| Compound | Symmetry | System | experimental value | Functional | Remark | Result |
|---|---|---|---|---|---|---|
| ordered TaAs1.25P0.75 | P1 | - | - | DFT (PBEsol) | - | highest Γ-point phonon frequency of the simulation cell 371.9 cm⁻¹; mixing enthalpy with respect to C2/m TaP2 and C2/m TaAs2 13.24 meV atom⁻¹ |
| ordered Hg0.25Cd0.75Te | Pmm2 | - | - | DFT (PBEsol) | - | formation enthalpy -0.32 eV atom⁻¹ |
| Cd2Y | Fd-3m | - | Cd2Y (P-3m1): volume = 24.09 Å³/atom (diffraction) | DFT (r2SCAN) | - | mean atomic volume 23.9 Å³/atom |
| Cs2HgSe | Fm-3m | - | - | DFT (PBEsol) | - | polycrystalline Poisson's ratio ν (Hill average) 0.284; longitudinal wave speed cL in a polycrystal 2.133 km s⁻¹; isotropic aggregate VS 1.172 km s⁻¹; Debye temperature from elastic constants 116.2 K |
| HfRuC | P-62m | - | - | LAK | - | electronic DOS in a window of about ±0.2 eV centered on the Fermi energy 0.469 states/eV per atom |
| Ta2TiSi3C6 | P3m1 | +2.4% shear strain between [0001] and [11-20] | - | hybrid DFT (HSE06) | - | electronic DOS in a window of about ±0.4 eV centered on the Fermi energy 0.244 states/eV per atom; E_strain 1.030 meV atom⁻¹; τ_shear 1.326 GPa |
| CuSiO3 | Pmma | +1% biaxial strain in the (001) plane | - | SevenNet-0+D3(BJ) (machine-learned potential) | not the ground state | lowest ω_opt(Γ) (< 0 if imaginary) 53.81 cm⁻¹ |
| B3 BeS | - | -0.5% biaxial strain in the (111) plane | - | QSGW | - | calculated min. direct gap 7.860 eV |
| SnHf2SiO8 | C2/m | - | - | PET-OMat-S (machine-learned potential) | - | bulk modulus B 204 GPa |
| La2Pd2SnAs | P-6m2 | - | - | DFT (r2SCAN) | - | ρλ figure of merit for c-axis transport 36.50 10⁻¹⁶ Ω m² |
| PtRh5 | P-62m | - | - | optB88-vdW | - | electronic DOS in a window of about ±0.2 eV centered on the Fermi energy 1.827 states/eV per atom |
| L12 Pt3Ag | Pm-3m | +1% uniaxial strain along [110] | - | MN12-L | doubtful | electronic DOS in a window of about ±0.2 eV centered on the Fermi energy 0.865 states/eV per atom |
| Ga2Al3P3Bi2 | Imm2 | - | - | DFT-LDA | doubtful: it includes the strain energy of another functional's geometry | formation enthalpy -0.19 eV atom⁻¹ |
| Cs3At2IBr3Cl3 | Cm | - | - | AM05 | doubtful | hole eff. mass (directional harmonic avg.) 1.401 m_0 |
| SrGaP | P4/nmm | on the lattice of SrSnP | - | DFT-LDA | - | electronic DOS in a window of about ±0.2 eV centered on the Fermi energy 0.218 states/eV per atom |
| MgSc3C | Pm-3m | - | - | vdW-DF-cx | - | lowest ω_opt(Γ) (< 0 if imaginary) 185.4 cm⁻¹ |
| BaIr2BP | I4mm | - | - | OFR2 | - | formation enthalpy -0.75 eV atom⁻¹ |
| MgIr2Ga | Fm-3m | - | - | DFT (r2SCAN) | - | lowest ω_opt(Γ) (< 0 if imaginary) 144.9 cm⁻¹ |
| L12 Co3Pt | - | - | - | DFT (PBEsol) | - | formation enthalpy -0.04 eV atom⁻¹ |
| Sc3Ni2Zn | P4/mmm | - | - | PET-OMat-S (machine-learned potential) | - | lowest ω_opt(Γ) (< 0 if imaginary) 88.86 cm⁻¹ |
| ZrTi2GeO8 | I-4 | - | - | DFT (PBEsol) | - | calculated min. direct gap 2.478 eV |
| SrMgAgSi2 | I-4m2 | - | - | r²SCAN+D3(BJ)-ATM | - | electronic DOS in a window of about ±0.2 eV centered on the Fermi energy 0.205 states/eV per atom |
| La2SeSCl2 | Pmn21 | - | - | DFT (r2SCAN) | - | formation enthalpy -2.59 eV atom⁻¹ |
| Li3BaSr2P3 | R32 | - | - | DFT (PBEsol) | doubtful | direction-averaged optical dielectric constant 9.014; static refractive index n(0) averaged over directions 3.002 |
| TiMoC | P31m | - | - | SCAN | - | electronic DOS in a window of about ±0.2 eV centered on the Fermi energy 0.592 states/eV per atom |
| W2RuPt | P4/mmm | - | - | SOGGA | - | formation enthalpy -0.18 eV atom⁻¹ |
| BaFe2PAs | I4mm | -0.75% uniaxial strain along [100] | - | WC | - | calculated band gap 0.00 eV |
| SrZn2Ge2 | P-3m1 | on the lattice of SrSn2Ge2 | - | SG4 | - | electronic DOS in a window of about ±0.2 eV centered on the Fermi energy 0.606 states/eV per atom |
| NaK2Cl3 | I4/mmm | - | - | DFT-LDA | - | mean atomic volume 25.8 Å³/atom |
| ordered Sn0.25Si0.75Pb | Amm2 | - | - | DFT (PBEsol) | - | formation enthalpy 0.37 eV atom⁻¹ |
| Al2Se2Te | I41md | at 4 GPa | - | mBJ | - | calculated band gap 2.92 eV |
| SnO2 | Cc | - | SnO2 (P42/mnm): volume = 11.91 Å³/atom (diffraction) | DFT (r2SCAN) | - | mean atomic volume 22.3 Å³/atom |